Simulation summary

HSE06 hybrid DFT run on SnSi3 in Cmcm finished: theoretical band gap = 0.8 eV
HSE12 run on SrCaMg4Al2Sn2 in Amm2, orthorhombic finished: theoretical band gap = 0.0 eV
BEEF-vdW run on MoAg2 in R-3m, rhombohedral finished: theoretical band gap = 0.0 eV
DD-PBE0 run on Li3MoO3F3 in R3, rhombohedral, biaxially strained by +2% in the (0001) plane finished: theoretical band gap = 7.4 eV
LAK run on mercury peroxide in Pa-3, cubic finished: theoretical band gap = 0.0 eV
HSE06 hybrid DFT run on Ge3Si2C in P3m1, trigonal, biaxially strained by +2.4% in the (11-20) plane finished: theoretical band gap = 0.0 eV
HSE03 run on ZrPtPdZn in F-43m finished: theoretical band gap = 0.0 eV
DD-RSH-CAM run on KRbLi2ZrTe4 in P2 finished: theoretical band gap = 3.0 eV
HSE06 hybrid DFT run on MgPtRhIn in F-43m finished: theoretical band gap = 0.0 eV
HSE06 hybrid DFT run on Pd6Au2Zn3Cd in I4mm finished: theoretical band gap = 0.0 eV
r2SCAN meta-GGA run on Li2Ba2ZrSeS4 in C2/m, monoclinic finished: theoretical band gap = 0.9 eV
GAM run on Y2SbTe in C2/m, monoclinic finished: theoretical band gap = 0.0 eV
HSE06 hybrid DFT run on AgInGa in Ima2, on the lattice of AgInSn finished: theoretical band gap = 0.0 eV
HSE06 hybrid DFT run on CSi2Ge2 in Cm, monoclinic finished: theoretical band gap = 0.0 eV
r2SCAN meta-GGA run on Ti3AgN2 in P6_3/mmc, hexagonal finished: theoretical band gap = 0.0 eV
DFT-LDA run on TaNb3AsBi3 in Pmm2, orthorhombic finished: theoretical band gap = 0.0 eV
r²SCAN+D4 run on KSbS2 in C2/c, monoclinic, uniaxial strain ∥ [010]: -0.75% finished: theoretical band gap = 1.8 eV; vs experiment: unstrained KSbS2 (C2/c): band gap = 1.67 eV (polycrystal, 300 K, database entry flagged as not calculated)
WC run on TaPd in P4/nmm, tetragonal finished: theoretical band gap = 0.0 eV
HSE06 hybrid DFT run on Rb3AlGa2O6 in C2/m, monoclinic finished: theoretical band gap = 5.1 eV
MS-PBEl run on alpha-lithium oxide, uniaxial strain ∥ [110]: +0.8% finished: theoretical band gap = 5.5 eV; vs experiment: unstrained Li2O (Fm-3m): band gap = 8.0 eV (single crystal)
HSE06 hybrid DFT run on GeSiO4 in P2221 finished: theoretical band gap = 6.5 eV
OFR2 run on TaCrN in P4/nmm, tetragonal, at the lattice parameters of ZrCrN finished: theoretical band gap = 0.0 eV
HSE06 hybrid DFT run on ordered Zn0.25Cd0.75Se in P-43m, cubic finished: theoretical band gap = 1.7 eV
DD-r²SCANH run on alpha-mercury sulfide, +1.5% uniaxial deformation along [0001], cell otherwise fixed finished: theoretical band gap = 2.4 eV; vs experiment: unstrained HgS (P3121): band gap = 2.1 eV (red form)